First-principles data

HfCo2 (Fd-3m) by r2SCAN (remark: without LO-TO splitting) → highest zone-center phonon 324 cm-1
hcp copper (P6$_{3}$/mmc, no. 194), +3% axial strain in the [11-20] direction by GFN1-xTB (tight binding) (remark: without LO-TO splitting) → highest zone-center phonon 150 cm-1
MoNiSi (F-43m, no. 216) by PBE (remark: without LO-TO splitting) → highest zone-center phonon 284 cm-1
copper antimony disulfide (CuSbS$_{2}$) (C2/m, no. 12) by PET-MAD-S 1.6 (machine-learned potential) (remark: without LO-TO splitting) → highest zone-center phonon 285 cm-1 [experiment: CuSbS2 (chalcostibite, Pnma): highest zone-centre phonon 335 cm⁻¹ (film, Raman)]
MnCdZn$_{2}$O$_{4}$ (P3m1, no. 156) by PET-OMat-S (machine-learned potential) (remark: without LO-TO splitting) → highest zone-center phonon 535 cm-1
GeHfO4 (P312) by PBEsol (remark: without LO-TO splitting) → highest zone-center phonon 1035 cm-1
PbGe$_{7}$ (Pmm2, no. 25) by PET-MAD-S 1.6 (machine-learned potential) (remark: without LO-TO splitting) → highest zone-center phonon 274 cm-1
Au$_{3}$Pb (Pmmn, no. 59) by PET-MAD-S 1.6 (machine-learned potential) (remark: without LO-TO splitting) → highest zone-center phonon 133 cm-1
Sb$_{2}$Se$_{2}$Te (R3m, no. 160), ε$_{biax}$ = +1.5% in the (0001) plane by PBE+D3(BJ) (remark: without LO-TO splitting) → highest zone-center phonon 185 cm-1
indium nitride (InN) (F-43m, no. 216), -2.4% biaxial strain in (001), no Poisson relaxation by GFN1-xTB (tight binding) (remark: without LO-TO splitting) → highest zone-center phonon 450 cm-1 [experiment: InN (F-43m): highest zone-centre phonon 457 cm⁻¹ (film, Raman scattering)]
Cu3Se2 (P4mm) by WC (remark: without LO-TO splitting) → highest zone-center phonon 247 cm-1
HfNbC$_{2}$ (P4/mmm, no. 123) by PBE (remark: without LO-TO splitting) → highest zone-center phonon 610 cm-1
ordered Hf$_{0.5}$Ti$_{0.5}$O$_{2}$ (P4/mmm, no. 123), using the HfZrO$_{4}$ cell parameters by LDA (remark: without LO-TO splitting) → highest zone-center phonon 643 cm-1
Au3Cu (Pm-3m) by PET-OMAD-S (machine-learned potential) (remark: without LO-TO splitting) → highest zone-center phonon 163 cm-1
RbCdScN2 (P-4m2) by PBE (remark: without LO-TO splitting) → highest zone-center phonon 498 cm-1
Al$_{3}$As$_{2}$Sb (Imm2, no. 44) by PET-OMAD-S (machine-learned potential) (remark: without LO-TO splitting) → highest zone-center phonon 346 cm-1
LaB3C3 (R3m) by PET-OMat-S (machine-learned potential) (remark: doubtful: it relaxed to a cell whose proportions differ from the given one's by over 8%; without LO-TO splitting) → highest zone-center phonon 1195 cm-1
Pt$_{2}$Ni$_{3}$Cu$_{5}$ (C2/m, no. 12) by EAM (force field) (remark: without LO-TO splitting) → highest zone-center phonon 289 cm-1
rock-salt AgCl (Fm-3m), -1.5% uniaxial strain along [001] by r²SCAN+D4 (remark: without LO-TO splitting) → highest zone-center phonon 142 cm-1 [experiment: unstrained AgCl (Fm-3m): highest zone-centre phonon 119 cm⁻¹ (25 K, far-infrared reflection)]
Mg3SSeTe (P3m1) by PBE (remark: without LO-TO splitting) → highest zone-center phonon 343 cm-1
Cs$_{2}$Sc$_{2}$SO$_{3}$ (R-3m, no. 166) by SevenNet-0 (machine-learned potential) (remark: without LO-TO splitting) → highest zone-center phonon 789 cm-1
Pt$_{3}$IrSi$_{4}$ (Pm, no. 6) by PET-OMat-S (machine-learned potential) (remark: without LO-TO splitting) → highest zone-center phonon 423 cm-1
NbN (I41md), -2.25% biaxial strain in the (001) plane, other dimensions held by r2SCAN (remark: without LO-TO splitting) → highest zone-center phonon 612 cm-1
CuAu-type MgIn, ε$_{biax}$ = -2% in the (110) plane by PET-OMat-S (machine-learned potential) (remark: doubtful: it relaxed to a cell whose proportions differ from the given one's by over 8%; without LO-TO splitting) → highest zone-center phonon 196 cm-1